Task: estimate the PBE0 result for inverse Heusler Mn2CoAl (remark: doubtful).
Answer: magnetic moment per atom 0.50 μ_B/atom
When Mn2CoAl (F-43m) is measured, the saturation moment per atom is 0.5 μB (polycrystal, 5 K, SQUID magnetometry).

Q: What does PBE+U give for Mn3Al2VO8 (space group C2/m, No. 12)?
A: The unit cell dimension a is 10.23 Å, the lattice constant b is 5.920 Å, the lattice parameter c is 6.132 Å and the lattice parameter β (conventional cell) is 124.3 degrees.

Q: What does optB86b-vdW give for ordered Zr0.5Ti0.5Ge (space group Pmma, No. 51) (shear strain of +1.5% between the [010] and [001] directions)?
A: The calculated electronic band gap is 0.00 eV.

Q: What does DFT-PBE give for YSmCuO4 (space group I4mm)?
A: The magnetic moment per atom is 0.69 μ_B/atom.

Q: What does DFT-PBE give for a 2D sheet of ordered TaVSe1.5S0.5Te2?
A: The magnetic moment per atom is 0.31 μ_B/atom.

Task: estimate the DFT-PBEsol result for Co8Sb3As (space group P4mm) (spins ferromagnetic).
Answer: calculated electronic band gap 0.00 eV

Task: estimate the DFT-PBE result for ordered In0.25Ga0.25Sc0.5N (space group P3m1, No. 156).
Answer: lowest zone-centre optic mode frequency (negative when imaginary) 74.41 cm-1

Task: estimate the PET-OMat-S (machine-learned potential) result for InGa2BAs4 (space group P3m1, No. 156) (remark: without LO-TO splitting).
Answer: top zone-centre optical mode 576 cm-1

Q: What does DFT-PBE give for CoAg (space group P-3m1) (on the lattice of CoCu)?
A: The Drude plasma energy ħω_p along the c axis is 5.889 eV, the ρ0λ averaged over transport directions is 8.125 10⁻¹⁶ Ω m², the ab-plane ρ × λ is 7.072 10⁻¹⁶ Ω m² and the c-axis resistivity scaling figure of merit (ρ0λ) is 11.57 10⁻¹⁶ Ω m².

Task: estimate the DFT-PBEsol result for ZrNiSi4 (space group R-3m, No. 166) (with the lattice vectors of TiNiSi4).
Answer: calculated electronic band gap 0.00 eV

Q: What does DFT-PBE give for InVO4 (space group I4_1/a, No. 88) (uniaxially strained by +1.5% along [110])?
A: The calculated direct band gap is 1.685 eV.

Task: estimate the DFT-PBEsol result for PbSiO3 (space group Pm-3m).
Answer: bulk elastic modulus 219 GPa
When PbSiO3 (P2/c) is measured, the bulk modulus is 52 GPa (synchrotron X-ray diffraction in a diamond anvil cell with helium).

Q: What does DFT-PBEsol give for Ti2TaVS8 (space group Cmm2)?
A: The density of states within about 0.4 eV of the Fermi energy is 0.477 states/eV per atom, the spin polarization near the Fermi level is 27.55 % and the highest spin magnetic moment among all atomic sites is 0.829 Bohr magnetons.

Q: What does DFT-PBE give for TaSbO5 (space group Pm, No. 6)?
A: The mean Sb-site bond distance (CN = 6) is 1.993 Å.

Q: What does DFT-PBE give for AgCrS2 (space group R3m, No. 160) (nonmagnetic calculation) (remark: doubtful: it includes the strain energy of another functional's geometry)?
A: The E − E(FM start) is 1092 meV per Cr atom.

Q: What does DFT-HSE06 give for a 2D sheet of Sb2Te3 (in-plane εxx = εyy = -3%)?
A: The electron affinity χ is 3.58 eV.

Q: What does DFT-PBE give for HfZrSi2O8 (space group C222) (+1% uniaxial strain along [100], other dimensions held)?
A: The average nearest-neighbor distance is 1.850 Å, the minimum first-shell distance around Zr is 2.023 Å and the distance from Zr to its farthest first-shell neighbor is 2.185 Å.

Task: estimate the DFT-PBEsol result for CoRu3GeSi3 (space group Pm, No. 6).
Answer: mean Ru-site bond distance (CN = 10) 2.628 Å

Task: estimate the DFT (LDA) result for ordered W0.5Mo0.5SSe (space group P-6m2, No. 187) (biaxially strained by +1% in the (0001) plane).
Answer: calculated direct band gap 0.591 eV
In experiments on W0.5Mo0.5SSe (alloy, P63/mmc), the optical gap is 1.74 eV (nanostructure, UV-Vis absorbance).

Task: estimate the PET-OMat-S (machine-learned potential) result for FeSi-type RuSi.
Answer: polycrystalline longitudinal sound velocity 6.165 km s⁻¹, aggregate shear-wave velocity VS 3.276 km s⁻¹ and Debye temperature from elastic constants 460.5 K

Q: What does optB88-vdW give for MgLa6In (space group P4/mmm, No. 123)?
A: The density of states within about 0.2 eV of the Fermi energy is 1.314 states/eV per atom.

Q: What does MACE-MPA-0 (machine-learned potential) give for AlGa3P3As (space group Cm)?
A: The ΔEf is -0.45 eV per atom.

Task: estimate the PET-OMAD-S (machine-learned potential) result for ZnGeN2 (space group P-6m2, No. 187).
Answer: elastic constant C44 109.2 GPa

Task: estimate the PET-MAD-S 1.6 (machine-learned potential) result for ordered Ta1.5Nb0.5O5 (space group Pm, No. 6).
Answer: mean atomic volume 18.0 Å³/atom

Q: What does DFT (LDA) give for AuGaO2 (space group P4mm)?
A: The density of states within about 0.2 eV of the Fermi energy is 0.339 states/eV per atom and the average Fermi velocity is 2.262 10⁵ m/s.

Q: What does PET-OMAD-S (machine-learned potential) give for ordered Ba0.5Sr0.5PtAs (space group P-3m1, No. 164) (uniaxially strained by -3% along [11-20])?
A: The strain energy is 4.467 meV per atom and the uniaxial stress (+ tensile, − compressive) is -2.050 GPa.

Q: What does DFT-PBE give for InGaScAlO6 (space group Cm, No. 8) (remark: doubtful)?
A: The harmonic mean of the directional hole effective masses is 2.885 m0.

Task: estimate the SevenNet-0 (machine-learned potential) result for Co3Ni4Cu (space group P2/m).
Answer: mean atomic volume 11.0 Å³/atom

Task: estimate the optB88-vdW result for Sn2CGe (space group P-4m2, No. 115).
Answer: mean atomic volume 23.0 Å³/atom

Q: What does PET-OMat-S (machine-learned potential) give for CuZr2 (space group I4/mmm, No. 139)?
A: The mean atomic volume is 19.4 Å³/atom.
Experimentally, CuZr2 (I4/mmm) has a volume of 19.33 Å³/atom (diffraction).

Q: What does MACE-MPA-0 (machine-learned potential) give for ordered Si0.5Ge0.5 (space group I-4m2, No. 119) (uniaxially strained by +2% along [110])?
A: The lowest zone-centre optic mode frequency (negative when imaginary) is 93.04 cm-1.

Task: estimate the PET-OMAD-S (machine-learned potential) result for β-MoSi2 (biaxially strained by +2.4% in the (0001) plane).
Answer: strain energy 16.15 meV per atom and ⟨σ∥⟩ (tension positive) 7.718 GPa